First-principles data

We ran RPBE on Fe₅Co₄Ni (Cmmm, No. 65) (+1.6% isotropic strain within the (001) plane) and found that its magnetic moment is 2.1 μB/atom. Measurements on unstrained Fe5Co4Ni (alloy, Im-3m) find a saturation moment per atom of 2.126 μB (300 K, VSM saturation at room temperature).

We ran WC on FePtPdNi (Pmm2, No. 25) (+3.6% isotropic strain within the (001) plane) and found that its magnetic moment is 1.1 μB/atom.